* NaCl-type BaTe, -1.5% biaxial strain in the (110) plane: DFT (PBEsol) strain energy 3.842 meV atom⁻¹, mean in-plane normal stress in the tension-positive convention -0.954 GPa
* LiCd2GaS4 (space group I-42m), +3% biaxial strain in the (001) plane: DFT-LDA volume 21.8 A^3/atom
* Ga2AlBAs4 (space group P-42m): PET-OMat-S (machine-learned potential) stiffness matrix element C44 56.61 GPa, νH 0.239, empirically estimated Vickers hardness 7.020 GPa, polycrystalline P-wave velocity 5.358 km s⁻¹, isotropic aggregate VS 3.139 km s⁻¹, elastic-constant Debye temperature TD 375.7 K
* Ta2NbTiS8 (space group Pmm2): r2SCAN+D3(BJ) net magnetization 0.22 μB per atom
* TiSnTe4 (space group P3m1), on the lattice of ZrSnTe4: r2SCAN+D3(BJ) DOS within ~0.2 eV of EF 0.422 states/eV per atom
* SrIn2O4 (space group P21/m): DFT (PBEsol) lowest zone-center optical phonon frequency (negative if imaginary) 73.69 cm^-1, mean electronic dielectric constant ε∞ 4.196, long-wavelength refractive index n∞ averaged over polarisation directions 2.049
* 6H-SiC (space group P6_3mc), +0.5% biaxial strain in the (10-10) plane: PBEsol+D3(BJ) volume 10.3 A^3/atom; vs experimental value: unstrained SiC (6-layer polytype, P63mc): volume = 10.36 Å³/atom (diffraction)
* YTeBr (space group Pmmn), +2% biaxial strain in the (001) plane: DD-RSH-CAM theoretical direct gap Eg,dir 2.917 eV